DFT results

thorium oxyselenide (P4/nmm) | B3LYP | calculated smallest valence-to-conduction band separation at the same k-point 2.25 eV; vs experiment: band gap 1.65 eV (single crystal, single-crystal optical absorption)
lead tantalum selenide PbTaSe2 (P-6m2) | r2SCAN+rVV10 | formation energy from the elements -0.77 eV per atom
barium samarium zinc oxide BaSm2ZnO5 (Pnma) | B3LYP (remark: 4f levels left out) | calculated Eg 4.97 eV
YCu2 (Imma) | BEEF-vdW | atomic volume 18.5 Å³ per atom; vs experiment: volume 18.07 Å³/atom (diffraction)